Formula, Symmetry, System, expt., Functional, Remark, Result
Ge1 Pb2 Se4, #11, at the lattice parameters of Ba2GeSe4, -, HSE06, -, average nearest-neighbour interatomic distance 2.511 Å; average nearest-neighbor distance at the 11-coordinate Pb site 3.584 Å
Ca2 Fe2 N3, #12, "[010] axis strained by -2.4%, remaining dimensions unchanged", -, PBEsol, -, mean density of states in a window of roughly ±0.2 eV centred on EF 0.579 states/eV per atom; E_strain 4.614 meV atom⁻¹; stress along the uniaxial loading direction (positive for tension) -5.043 GPa
Nb4W2CoNi, R-3m, -, -, r2SCAN, -, mean density of states in a window of roughly ±0.2 eV centred on EF 0.843 states/eV per atom; spin polarization ratio near the Fermi energy 1.90 %; maximum site-projected spin moment 1.633 Bohr magnetons
SrLaFe2O5, P4/mmm, -, -, PET-OMat-S (machine-learned potential), -, GH 49.73 GPa; Young's modulus (Voigt–Reuss–Hill average) 130.3 GPa; single-crystal elastic constant C11 196.0 GPa; single-crystal elastic constant C12 133.6 GPa; single-crystal elastic constant C13 62.18 GPa; single-crystal elastic constant C33 154.5 GPa
Al1 Ga1 S2 Te1, #78, -, -, TASK, -, hole eff. mass (directional harmonic avg.) 1.925 m0
CrCo2Ge, Fm-3m, -, -, r2SCAN-L, -, ΔHf -0.12 eV atom⁻¹
Mg8SeTe7, Fmm2, +1.5% biaxial strain in the (100) plane, -, HSE06, -, effective mass of electrons 0.19 m0
4H-germanium carbide, #186, -, -, GFN1-xTB (tight binding), -, hole eff. mass (directional harmonic avg.) 0.569 m0
magnesium germanium arsenide, #115, -, -, PBEsol, -, mean density of states in a window of roughly ±0.2 eV centred on EF 0.177 states/eV per atom; mean carrier speed at the Fermi energy 2.912 10⁵ m/s; GH 19.76 GPa; Young's modulus (Voigt–Reuss–Hill average) 53.04 GPa; single-crystal elastic constant C11 87.80 GPa; single-crystal elastic constant C12 31.73 GPa
Ag2 La1 Y3, #123, uniaxial strain ∥ [110]: +3.6%, -, BEEF-vdW, -, mean density of states in a window of roughly ±0.2 eV centred on EF 1.271 states/eV per atom; E_strain 6.338 meV atom⁻¹; stress along the uniaxial loading direction (positive for tension) 1.999 GPa
Ag2 Au2 Sn3, #38, -, -, PET-OMat-S (machine-learned potential), -, softest optical mode frequency at q = 0 (negative if unstable) 17.46 cm-1
Co5 Mo2 Ni4 W1, #25, at 6 GPa, -, r2SCAN, -, longest center-to-vertex distance in the Ni coordination polyhedron 2.564 Å; volume strain εV -2.071 %
ordered Hg0.5Mg0.5Te, #186, -, -, PBEsol, -, "single-crystal elastic constant C33 58.78 GPa; single-crystal elastic constant C44 10.21 GPa; VRH Poisson's ratio 0.356; speed of sound (longitudinal, polycrystalline) 3.063 km/s; transverse sound velocity vt of the polycrystalline aggregate 1.447 km/s; Debye temperature from elastic wave velocities 149.6 K"
ordered Pd5Se0.5S3.5, #1, -, -, r2SCAN+rVV10, doubtful: it includes the strain energy of another functional's geometry, ΔHf -0.39 eV atom⁻¹
Ir2 Ti3 V3, #155, -, -, HISS, -, mean density of states in a window of roughly ±0.2 eV centred on EF 0.549 states/eV per atom
C4 F2 O2 Tl1, #2, uniaxial strain ∥ [010]: +0.75%, "unstrained C4 F2 O2 Tl1 (P-1): volume 13.59 Å³/atom (293 K, diffraction)", HSE06, doubtful: it relaxed to a cell whose proportions differ from the given one's by over 8%, volume per atom 14.9 A^3/atom